Computed values

At the rev-vdW-DF2 level, GeSi3 (space group Imm2) shows an E_form of 0.0 eV/atom.
According to PBEsol, Hf-site Zr (Zr_Hf) in Hf2TiVN4 (space group Cmmm) (12.5% Zr doping) has a D(E) averaged from about 0.4 eV below to about 0.4 eV above EF of 0.453 states/eV per atom, a degree of spin polarisation around EF of 2.44 %, a total magnetization of the cell of 3.735 μB and a largest local magnetic moment (spin contribution) of 1.141 μB.
At the SevenNet-l3i5 (machine-learned potential) level, NbTiO4 (space group Cmmm) shows an average volume per atom of 11 Å³/atom.
According to WC, a (010) film of NiGe (about 10 Å thick) has a D(E) averaged from about 0.2 eV below to about 0.2 eV above EF of 0.410 states/eV per atom.
According to PBEsol, WC-type TaC (space group P-6m2) has a D(E) averaged from about 0.2 eV below to about 0.2 eV above EF of 0.843 states/eV per atom and a ⟨vF⟩ of 3.630 10⁵ m/s.
At the PBE level, Al3GaN4 (space group Cm) shows an avg. distance from Al to its 4 NNs of 1.910 angstrom.
At the SevenNet-0 (machine-learned potential) level, CdZnSnGeO6 (space group R3) shows an average volume per atom of 13 Å³/atom.
According to PET-OMAD-S (machine-learned potential), a nanosheet of Mo3Se5S (remark: doubtful: the cell and its end members may not have kept one structure) has a mixing enthalpy ΔH_mix with respect to MoSe2 and MoS2 in the same 2D structure of -0.620 meV/atom.
At the r2SCAN+D3(BJ) level, a (11-20)-oriented surface of In2Ga3As5 (space group R3m) (8.2-Å-thick slab) (remark: doubtful: it includes the strain energy of another functional's geometry) shows an E_surf of 0.7 J/m2.
In the lab, Al2O3 (phase not stated) shows a formation enthalpy of -1676 kJ/mol (298.15 K). According to PBE, θ-Al2O3 (space group C2/m) (remark: doubtful: it includes the strain energy of another functional's geometry) has an E_form of -2.9 eV/atom.
Experiment gives Li2PdO2 (Immm) a = 2.975, b = 3.74, c = 9.354 Å (diffraction, on the paper's own axes) and a density of 4.85 g/cm³ (Li2CuO2 type, single crystal, X-ray density, single-crystal X-ray diffraction). At the PBE level, Li2PdO2 (space group Immm) shows a lattice parameter a of 3.026 angstrom, a unit cell dimension b of 3.791 angstrom, a c-axis length of 9.265 angstrom, a mass density of 4.758 g/cc, a mean nearest-neighbour distance of 1.969 angstrom and a closest atom–atom distance of 1.948 angstrom.
At the MACE-MPA-0 (machine-learned potential) level, Ga-site In (In_Ga) (site 1 of 2) in defect chalcopyrite ZnGa2Te4 (substitution level 1/10) shows a substitutional energy of 0.0 eV.
At the PBE+D3(BJ) level, VSnS4 (space group P2/m) shows an average volume per atom of 19 Å³/atom.
According to LDA, TaNbW2Se7Te (space group Cm) (remark: doubtful: it includes the strain energy of another functional's geometry) has an E_form of -0.6 eV/atom.
At the r2SCAN level, Si-site Al (Al_Si) in Pd2GeSi (space group Pmc21) (substitution level 1/8) (remark: doubtful: it includes the strain energy of another functional's geometry) shows a substitutional energy of -0.8 eV.
At the PBEsol level, Cs2CdS2O6 (space group R-3m) shows a mass density of 4.669 g/cc, a mean nearest-neighbour distance of 1.898 angstrom, a lattice parameter a of 5.634 angstrom and an avg. distance from S to its 3 NNs of 1.548 angstrom.